[DFT-r2SCAN] ordered AlAs0.4P0.6 (space group R3m), -1.5% biaxial strain parallel to (0001) (remark: without LO-TO splitting): ω_max(Γ) = 471 1/cm
[DFT-PBEsol] Al2ZnO4 spinel (space group Fd-3m), -0.75% [110] uniaxial strain (remark: without LO-TO splitting): ω_max(Γ) = 755 1/cm; vs experiment: unstrained Al2ZnO4 (Fd-3m): highest zone-centre phonon = 758 cm⁻¹ (single crystal, Raman)
[DFT-PBEsol] CsCl-type AlRh, ε_biax = +2% in the (111) plane, all other strains zero (remark: without LO-TO splitting): ω_max(Γ) = 283 1/cm
[PET-MAD-S 1.6 (machine-learned potential)] Sn2AlMgBa (space group I-4m2), +0.75% shear, axes [001] and [100] (remark: without LO-TO splitting): ω_max(Γ) = 240 1/cm
[DFT-r2SCAN] BiLaO2Se (space group P2_1/m) (remark: without LO-TO splitting): ω_max(Γ) = 431 1/cm
[DFT-r2SCAN] ordered Ni4Sn0.5Ge0.5 (space group C2/m) (remark: without LO-TO splitting): ω_max(Γ) = 318 1/cm
[DFT-r2SCAN] ordered Sn0.875Ge0.125 (space group Cm), at a pressure of 4 GPa (remark: without LO-TO splitting): ω_max(Γ) = 232 1/cm
[DFT-r2SCAN] Pt2Hf3 (space group P-3m1) (remark: without LO-TO splitting): ω_max(Γ) = 146 1/cm
[r2SCAN+D3(BJ)] NS (space group P2_1/c), at a pressure of 6 GPa (remark: without LO-TO splitting): ω_max(Γ) = 979 1/cm
[PET-OMat-S (machine-learned potential)] SnGe2Si5 (space group Pmm2), -3.6% biaxial strain in the (100) plane (remark: without LO-TO splitting): ω_max(Γ) = 493 1/cm
[DFT-r2SCAN] InGa3P4 (space group R3m), on the lattice of InGa3As4 (remark: without LO-TO splitting): ω_max(Γ) = 337 1/cm
[DFT-PBEsol] cinnabar-type HgO (remark: without LO-TO splitting): ω_max(Γ) = 582 1/cm
[r2SCAN+rVV10] MgGeO2 (space group P6_3mc) (remark: without LO-TO splitting): ω_max(Γ) = 671 1/cm
[PET-OMat-S+D3(BJ) (machine-learned potential)] AgLiSe (space group Cmme) (remark: without LO-TO splitting): ω_max(Γ) = 389 1/cm
[DFT-HSE06] RhNaBr6 (space group R-3) (remark: without LO-TO splitting): ω_max(Γ) = 239 1/cm
[DFT-r2SCAN] Hg4MgS3Te2 (space group R3m) (remark: without LO-TO splitting): ω_max(Γ) = 282 1/cm
[DFT-r2SCAN] Ga3NAs2 (space group P3m1), ε_biax = +2.4% in the (10-10) plane, all other strains zero (remark: without LO-TO splitting): ω_max(Γ) = 554 1/cm
[DFT-r2SCAN] MgGa2Se2Te2 (space group P1) (remark: without LO-TO splitting): ω_max(Γ) = 278 1/cm
[DFT-r2SCAN] TiAl2 (space group Cmmm) (remark: without LO-TO splitting): ω_max(Γ) = 362 1/cm
[MACE-MPA-0 (machine-learned potential)] cubic perovskite SrSiO3 (remark: without LO-TO splitting): ω_max(Γ) = 594 1/cm
[PET-OMat-S (machine-learned potential)] AlB3P2As2 (space group P3m1) (remark: without LO-TO splitting): ω_max(Γ) = 729 1/cm
[DFT-PBEsol] Ru2W (space group P-1) (remark: without LO-TO splitting): ω_max(Γ) = 247 1/cm
[PET-MAD-S 1.6 (machine-learned potential)] InGa2AsSb2 (space group Imm2), uniaxial ε_[001] = +4.5%, ε⊥ = 0 (remark: without LO-TO splitting): ω_max(Γ) = 221 1/cm
[DFT-r2SCAN] Zn4SeS3Br4 (space group P1) (remark: without LO-TO splitting): ω_max(Γ) = 465 1/cm
[DFT-HSE06] W4Nb7Mo (space group I4/mmm) (remark: without LO-TO splitting): ω_max(Γ) = 250 1/cm
[HSE06+D3] BiSCl (space group P3m1), with the lattice vectors of BiSBr (remark: without LO-TO splitting): ω_max(Γ) = 262 1/cm
[PET-OMAD-S (machine-learned potential)] ordered GaP0.5Sb0.5 (space group Cm) (remark: without LO-TO splitting): ω_max(Γ) = 346 1/cm
[DFT-r2SCAN] SnOs2MnSc2 (space group P-3m1) (remark: without LO-TO splitting): ω_max(Γ) = 274 1/cm
[SevenNet-l3i5 (machine-learned potential)] MnIr2 (space group Cmmm), +1.2% uniaxial strain along [010] (remark: without LO-TO splitting): ω_max(Γ) = 269 1/cm
[DFT-r2SCAN] ZnNaSb (space group P6_3/mmc) (remark: without LO-TO splitting): ω_max(Γ) = 221 1/cm
[DFT-PBEsol] YCo2Ge2 (space group I4/mmm) (remark: without LO-TO splitting): ω_max(Γ) = 311 1/cm
[rev-vdW-DF2] Hf2Si (space group I4/mcm) (remark: without LO-TO splitting): ω_max(Γ) = 339 1/cm